1. Hf5Co (P4/mmm): HISS lowest zone-center optical phonon frequency (negative if imaginary) 56.74 1/cm
2. La2O3 (R-3c): PET-OMAD-S (machine-learned potential) (remark: without LO-TO splitting) ω_max(Γ) 470 1/cm; vs measured: La2O3 (P-3m1): highest zone-centre phonon 408 cm⁻¹ (single crystal, Raman spectroscopy)
3. MgS2 (Pnnm): DFT (LDA) V/N 18.9 Å3/atom
4. Mg2CdSnTe4 (P2/m): DFT (r2SCAN) formation energy -0.64 eV atom⁻¹
5. LaPdIn3 (I4mm): hybrid DFT (HSE06) (remark: doubtful: it includes the strain energy of another functional's geometry) formation energy -0.72 eV atom⁻¹
6. Hf2SnS6 (C2/m): rVV10 formation energy -1.26 eV atom⁻¹
7. In3BP4 (Amm2): PET-MAD-S 1.6 (machine-learned potential) Hill shear modulus 34.67 GPa, Hill Young's modulus E_H 90.26 GPa, Poisson's ratio (Voigt–Reuss–Hill average) 0.302, Vickers hardness predicted by an empirical model 5.235 GPa, longitudinal sound velocity v_l (polycrystalline) 5.172 km s⁻¹, polycrystalline shear wave velocity 2.755 km s⁻¹
8. KInAg2F4 (Pm): DFT (LDA) V/N 15.3 Å3/atom
9. Ca2Ag2SeTeF2 (P4mm): DFT (r2SCAN) reciprocal of the direction-averaged inverse hole effective mass 0.703 mₑ
10. ScInGaN3 (P3m1): LDA (VWN) effective mass of electrons 0.35 mₑ
11. BaSrAg2S2Se (Cm): vdW-DF3-opt2 (remark: doubtful) reciprocal of the direction-averaged inverse hole effective mass 0.789 mₑ
12. Ta2WTi (F-43m): PBEsol+DMFT calculated band-gap energy 0.00 eV